First-principles data

| Compound | Symmetry | System | Functional | Remark | Result | measured |
|---|---|---|---|---|---|---|
| PtCo3Al4 | P4/mmm, #123 | - | optB88-vdW | - | density of states within about 0.2 eV of the Fermi energy 0.375 states/eV per atom | - |
| Ti8NiCu3 | P4/mmm | - | HSE06 hybrid DFT | doubtful: it includes the strain energy of another functional's geometry | E_f -0.14 eV/atom | - |
| Sc9Al3N2 | P-3m1, #164 | P = 16 GPa | r2SCAN meta-GGA | - | volumetric change -12.69 % | - |
| ZnWO4 | P2/c, #13 | - | PET-OMAD-S (machine-learned potential) | - | volume per atom 10.9 Å3/atom | volume 11.03 Å³/atom (diffraction) |
| Co3GeSi | Cmcm, #63 | (001)-plane biaxial strain: -1.6% | AM05 | - | density of states within about 0.2 eV of the Fermi energy 0.598 states/eV per atom; spin polarisation near the Fermi level -12.65 %; maximum spin magnetic moment on a single atom 0.591 Bohr magnetons | - |
| Pt2PdCo3 | P3m1, #156 | - | DFT-LDA | - | density of states within about 0.2 eV of the Fermi energy 1.078 states/eV per atom; spin polarisation near the Fermi level -59.11 %; maximum spin magnetic moment on a single atom 1.890 Bohr magnetons | - |
| Ag2O | R-3m, #166 | - | r2SCAN meta-GGA | - | density of states within about 0.2 eV of the Fermi energy 0.666 states/eV per atom | - |
| Ge6SSe3Te2 | P3m1, #156 | (0001)-plane biaxial strain: +1% | DFT (PBEsol) | - | energy difference ΔE with respect to the unstrained lattice 1.388 meV/atom; avg. in-plane stress (+ = tension) 1.082 GPa | - |
| NbPtAg3Pd | P1, #1 | - | r2SCAN-L | - | density of states within about 0.4 eV of the Fermi energy 0.622 states/eV per atom | - |
| Sr2Au2AsSb | P3m1, #156 | in the unit cell of Ca2Au2AsSb | DFT (PBEsol) | - | density of states within about 0.2 eV of the Fermi energy 0.052 states/eV per atom | - |
| ScHSSe | Cmc2_1, #36 | (010)-plane biaxial strain: +3% | r2SCAN+D3(BJ) | - | lattice parameter along the a axis 3.928 Å; cell parameter along the b axis 17.34 Å; lattice parameter c 5.226 Å; crystal density 2.929 g/cm3; average nearest-neighbour interatomic distance 2.040 Å; min. S–1NN distance 2.609 Å | - |
| stannite-type Cu2HgGeS4 | - | - | r2SCAN+D3(BJ)+SOC | - | calculated E_g 0.36 eV | Cu2HgGeS4 (high-temperature orthorhombic, Pmn21): band gap 1.6 eV |
| FeCo5Ga2 | I4/mmm, #139 | ε_[100] = +2%, uniaxial | rev-vdW-DF2 | - | density of states within about 0.2 eV of the Fermi energy 1.011 states/eV per atom; spin polarisation near the Fermi level -59.44 %; maximum spin magnetic moment on a single atom 2.682 Bohr magnetons | - |
| RuInS4 | P2_1/c, #14 | - | SOGGA | doubtful: it includes the strain energy of another functional's geometry | E_f -0.35 eV/atom | - |
| MnAg5 | Amm2, #38 | - | r2SCAN meta-GGA | not the ground state | volume per atom 17.1 Å3/atom | - |
| In5PSb4 | Cmmm, #65 | P = 3 GPa | r2SCAN meta-GGA | - | lattice parameter along the a axis 5.572 Å; cell parameter along the b axis 23.22 Å; lattice parameter c 3.981 Å; crystal density 7.042 g/cm3; average nearest-neighbour interatomic distance 2.944 Å; min. Sb–1NN distance 3.005 Å | - |